r2SCAN+U predicts that Li3UF6 [C2/m] has an energy of formation of -3.48 eV per atom.
HSEsol gives monoclinic GeTeO5 [C2/c, monoclinic] a volume of 12.9 Å³ per atom.
DFT (r2SCAN) gives a (001) slab of tetragonal Mn2Si3 [P-4c2, tetragonal] a work function of 3.75 eV.
r2SCAN+rVV10 predicts that the (101) surface of (C2H6)(CH4)(HCl)2(PBrF2) [P1] has a surface energy of 0.07 J/m².
hybrid DFT (HSE06) predicts that orthorhombic ZnGa2GeN4 [Pmn2_1, orthorhombic] has a theoretical least direct gap of 3.19 eV and a theoretical band gap with spin-orbit coupling of 3.19 eV. In the lab, ZnGa2GeN4 (alloy, P63mc) shows a band gap of 3.02 eV.
r2SCAN+rVV10 gives monoclinic CdSb2S4 [C2/m, monoclinic] a volume of 26.9 Å³ per atom.
DFT (PBEsol) predicts that the (211) surface of Mg3GaO [Pm-3m] has a surface energy of 0.94 J/m².
DFT (r2SCAN) predicts that orthorhombic BaPbHf2Ge3O12 [P2_12_12_1, orthorhombic] has an energy of formation of -2.55 eV per atom.
DFT (r2SCAN) predicts that BeP2 [C2221] has an energy of formation of -0.33 eV per atom.
DFT (r2SCAN) predicts that rhombohedral ScHfSiAs [R3m, rhombohedral] has a density of 6.80 g/cm³, an energy above competing phases of 214 meV/atom, a cohesive energy of 5.49 eV/atom and a states at Fermi level of 0.18 per eV per atom.
hybrid DFT (HSE06) gives rhombohedral PbPt3O7 [R-3, rhombohedral] a theoretical least direct gap of 3.07 eV.
hybrid DFT (HSE06) gives RbMgH3 [P63/mmc] a theoretical band gap of 4.39 eV.